DFT results

When a neutral O vacancy (site 4 of 5) in Cd2In2O5 (R3m) (36-atom cell) is calculated with LDA, the calculated gap between filled and empty levels is 0.000 eV. We ran r2SCAN on the Nb5V (110) surface (C2/m, #12) (9.2 Å thick film) and found that its mean distance to the nearest neighbour is 2.650 Å, its distance between the film's outermost nuclei is 7.854 Å and its shortest distance between two atoms is 2.589 Å. We ran HSE06 on a Va_{P}⁰ center (site 2 of 8) in ordered Ga0.125Al0.875P (P3m1, #156) (periodic cell with 48 atoms) and found that its calculated widest gap near the Fermi level is 1.276 eV, its calculated gap between filled and empty levels is 0.000 eV, its net spin moment of the cell is 1 μB and its largest spin moment on one atom is 0.180 μB. We ran HSE06 on Cu2CdSnTe4 (I-42m) and found that its calculated gap between filled and empty levels is 0.771 eV. We ran SevenNet-l3i5 (machine-learned potential) on TiMnRh2 (P4/mmm, #123) (remark: without LO-TO splitting) and found that its top optical phonon is 247 cm-1. When Cu (Fm-3m) is measured, the volume is 11.50 Å³/atom (diffraction). We ran r2SCAN on hcp Cu (P6_3/mmc, #194) and found that its volume is 11 Å³/atom. We ran HSE06 on a Va_{Sc}⁰ center in SrSc2FeO6 (R-3, #148) (30 atoms per supercell, pure elements as reference) (remark: doubtful: it includes the strain energy of another functional's geometry) and found that its defect formation energy is 8.2 eV. We ran PBEsol on Cd2OSe (I-42d, #122) and found that its elastic constant C44 is 25.92 GPa, its Poisson's ratio (Hill average) is 0.407, its longitudinal speed of sound in a polycrystal is 3.893 km/s, its transverse speed of sound in a polycrystal is 1.542 km/s and its elastic Debye temperature is 187.5 K. When B substituting for C (site 5 of 6) in Ta2TiSi3C6 (P3m1) (1 in 18) is calculated with r2SCAN, the substitution energy is 1.4 eV. We ran HISS on the BaRuIrGe2 (100) surface (I-4m2, #119) (12.8 Å thick film) (remark: doubtful: it includes the strain energy of another functional's geometry) and found that its surface energy is 1.5 J/m2. When the W3Cr (110) surface (Fm-3m, #225) (4.4 Å thick film) is calculated with SCAN+rVV10 (remark: doubtful), the density of states within about 0.2 eV of the Fermi level is 0.999 states/eV per atom. When N substituting for O (site 2 of 3) in RbSO2H (C2/m) (1 in 16) is calculated with LDA, the net spin moment of the cell is 1 μB and the largest spin moment on one atom is 0.606 μB. When the BaAuGe2 (001) surface (Cmcm, #63) (8.9 Å thick film) is calculated with r2SCAN, the surface energy is 0.7 J/m2. We ran HSE06 on ZrPtPd2 (P4/mmm, #123) and found that its calculated band gap is 0.0 eV. When a Sn_{In} center in Zr3InC (Cmcm, #63) (sublattice concentration 1/6) is calculated with PBEsol, the substitution energy is -0.8 eV. We ran r2SCAN on the Ag4CuZn5 (110) surface (P4/mmm, #123) (8.4 Å thick film) and found that its mean distance to the nearest neighbour is 2.638 Å, its distance between the film's outermost nuclei is 6.590 Å and its shortest distance between two atoms is 2.482 Å. We ran r2SCAN on the CuBO2 (110) surface (I-42d, #122) (6.1 Å thick film) and found that its electron affinity is 3.3 eV. When Sc6Te2Se (C2/m, #12) is calculated with r2SCAN, the lattice constant a is 11.53 Å, the lattice constant b is 3.864 Å, the lattice constant c is 9.261 Å, the density is 4.868 g/cm³, the mean distance to the nearest neighbour is 2.787 Å and the β of the conventional cell is 93.33 °. When Zn2Hg3SeTe4 (C2, #5) is calculated with r2SCAN, the energy of formation is -0.4 eV/atom. We ran DSH on Fe substituting for Al (site 2 of 2) in In3AlAs4 (Cm) (1 in 6) and found that its calculated widest gap near the Fermi level is 0.961 eV, its calculated gap between filled and empty levels is 0.961 eV, its net spin moment of the cell is 5 μB and its largest spin moment on one atom is 4.258 μB. We ran SOGGA on Nb2NiPtSi4 (P-4m2, #115) and found that its density of states within about 0.4 eV of the Fermi level is 0.521 states/eV per atom and its energy of mixing from NbNiSi2 and NbPtSi2 in the P4/nmm structure is -22.47 meV/atom. When a neutral Sn-on-Ge antisite (site 1 of 5) in SnGe5Si8 (R3m) (42-atom cell) is calculated with r2SCAN, the density of states within about 0.4 eV of the Fermi level is 0.077 states/eV per atom. We ran WC on a N_{O} center (site 4 of 4) in ScTaO4 (P2_1, #4) (dopant: N, 6.25%) and found that its net spin moment of the cell is 1 μB and its largest spin moment on one atom is 0.651 μB. We ran r2SCAN on a Nb_{Ge}⁰ center in NbGeAs (P4/nmm, #129) (periodic cell with 24 atoms) and found that its density of states within about 0.4 eV of the Fermi level is 0.325 states/eV per atom.